Calculated properties

crystal	space group	method	result	measured
α-CTa2	P-3m1	PET-OMATPES (a learned potential that was trained on r2SCAN), at its own relaxed structure and not DFT's	cell volume per atom 13.8 Å³ per atom	volume = 13.77 Å³/atom (293 K, diffraction)
double perovskite La2MgO6Ti	-	BLYP	static dielectric constant 39.4	static permittivity = 29 (ceramic, microwave frequency)
CaAl4O7	C2/c	vdW-DF2	unit-cell edge length a 12.995 Å; b-axis lattice constant 9.012 Å; lattice constant c 5.552 Å; β angle 105.13 degrees	a = 12.894, b = 8.89, c = 5.449 Å (powder, X-ray diffraction, on the paper's own axes)
CsCl-type CsI	Pm-3m	LDA	highest Γ-point phonon frequency including LO-TO splitting 93.8 1/cm; zone-centre longitudinal optic mode frequency 93.8 1/cm	zone-centre LO phonon = 90 cm⁻¹ (CsCl type)